Calculated properties

We ran r²SCAN+SOC on tetragonal tantalum ruthenium silicide TaRu5Si4 (P4/mmm, #123) (+0.75% biaxial strain in the (110) plane) and found that its density of states within about 0.2 eV of the Fermi energy is 0.354 states/eV per atom and its mean in-plane stress (negative in compression) is 2.770 GPa.
When tetragonal strontium magnesium sulfide Sr4MgS5 (I4/mmm, #139) is calculated with SOGGA11, the atomic volume is 26.5 A^3/atom.
We ran HSE06 on MoPt2-type Pt2V (-2.25% biaxial strain in the (010) plane, other dimensions held) (remark: without LO-TO splitting) and found that its highest phonon wavenumber at q = 0 (without LO–TO splitting) is 264 cm⁻¹.
We ran PET-OMat-S+D3(BJ) (machine-learned potential) on Sc4Ga3N7 (Immm) and found that its ΔE_f is -1.26 eV per atom.
We ran PET-MAD-S 1.6 (machine-learned potential) on orthorhombic Cd3S2Se (Imm2, #44) and found that its atomic volume is 26.5 A^3/atom.
When tetragonal lithium iron chloride LiFeCl4 (I-4, #82) is calculated with HISS (remark: doubtful: it relaxed to a cell whose proportions differ from the given one's by over 8%), the single-crystal elastic constant C33 is 8.67 GPa, the single-crystal elastic constant C44 is 3.44 GPa, the maximum atom-resolved spin moment is 4.113 μ_B, the ν_H is 0.219, the longitudinal sound velocity v_l (polycrystalline) is 1.885 km s⁻¹ and the aggregate shear-wave velocity V_S is 1.130 km s⁻¹.
We ran MACE-MPA-0+D3(BJ) (machine-learned potential) on tetragonal Bi2OS2 (P4/nmm, #129) (-3% biaxial strain in the (110) plane) and found that its atomic volume is 20.5 A^3/atom.
When trigonal Mg2SrAsSb (P3m1, #156) (on the lattice of CaMg2AsSb) is calculated with r²SCANh, the calculated bandgap energy is 1.70 eV.
When orthorhombic Zr5Cd intermetallic (Cmmm, #65) is calculated with PBEsol, the atomic volume is 21.7 A^3/atom.
We ran vdW-DF-C09 on orthorhombic MgRuGa intermetallic (Pmmm, #47) (remark: without LO-TO splitting) and found that its highest phonon wavenumber at q = 0 (without LO–TO splitting) is 341 cm⁻¹.
We ran HLE16 on monoclinic ZnMn3S2Te2 (Pm, #6) (+3.6% shear strain between [001] and [010]) and found that its magnetic moment is 0.00 μB/atom.
We ran PET-OMat-S+D3(BJ) (machine-learned potential) on orthorhombic CdGePSb (I212121, #24) (on the lattice of CdGePAs) (remark: without LO-TO splitting) and found that its highest phonon wavenumber at q = 0 (without LO–TO splitting) is 394 cm⁻¹.
When rhombohedral Zn2Cd2S3Te (R3m, #160) (-1% biaxial strain in the (0001) plane) is calculated with MACE-MPA-0 (machine-learned potential), the E_strained − E_unstrained is 1.243 meV atom⁻¹ and the mean in-plane stress (negative in compression) is -0.797 GPa.
We ran HSE06 on tetragonal barium aluminum telluride BaAl2Te4 (I422, #97) and found that its calculated lowest direct bandgap is 2.479 eV.
When Zr2Ir (I4/mcm) (+4.5% shear strain between [100] and [001]) is calculated with HSE06 (remark: without LO-TO splitting), the highest phonon wavenumber at q = 0 (without LO–TO splitting) is 208 cm⁻¹.
We ran HSE06 on A15 RhNb3 (+0.5% uniaxial strain along [110]) and found that its atomic volume is 16.8 A^3/atom. Experiment gives unstrained RhNb3 (Pm-3n) a volume of 16.73 Å³/atom (diffraction).
We ran MACE-MPA-0 (machine-learned potential) on tetragonal platinum phosphide Pt3P2 (P-4m2, #115) (remark: without LO-TO splitting) and found that its highest phonon wavenumber at q = 0 (without LO–TO splitting) is 403 cm⁻¹.
We ran HSE12s on orthorhombic Al2GaNiAu2Ti3 (Amm2, #38) and found that its density of states within about 0.2 eV of the Fermi energy is 0.386 states/eV per atom.
We ran r2SCAN on perovskite TaKO3 (-1.2% uniaxial strain along [001]) and found that its crystallographic density D_x is 7.065 g/cm³, its average distance from each atom to its closest neighbor is 2.149 Å, its min. Ta–1NN distance is 1.971 Å, its d_max from Ta to its first coordination shell is 1.999 Å and its mean lateral strain ε_lat is 0.187 %. Experiment gives unstrained TaKO3 (cubic perovskite, Pm-3m) a density of 7.022 g/cm³ (calculated from crystal structure).
We ran SCAN0 on Ga2Sc3N5 (R3m) and found that its calculated lowest direct bandgap is 4.305 eV.
When tetragonal Al2InP2N (I-4m2, #119) is calculated with PET-OMat-S (machine-learned potential), the single-crystal elastic constant C44 is 51.66 GPa, the ν_H is 0.294, the estimated Vickers hardness (empirical correlation) is 6.607 GPa, the longitudinal sound velocity v_l (polycrystalline) is 6.345 km s⁻¹, the aggregate shear-wave velocity V_S is 3.428 km s⁻¹ and the Θ_D (elastic) is 433.1 K.
We ran SevenNet-l3i5 (machine-learned potential) on BaSrCuZn (R3m) and found that its single-crystal elastic constant C44 is 0.80 GPa, its ν_H is 0.266, its longitudinal sound velocity v_l (polycrystalline) is 1.938 km s⁻¹, its aggregate shear-wave velocity V_S is 1.094 km s⁻¹ and its Θ_D (elastic) is 108.5 K.
We ran PBEsol on orthorhombic Cd4S3Te (Pmn21, #31) and found that its bulk modulus is 55 GPa.
We ran PBEsol on orthorhombic Nb2VCu intermetallic (Ama2, #40) and found that its atomic volume is 15.0 A^3/atom.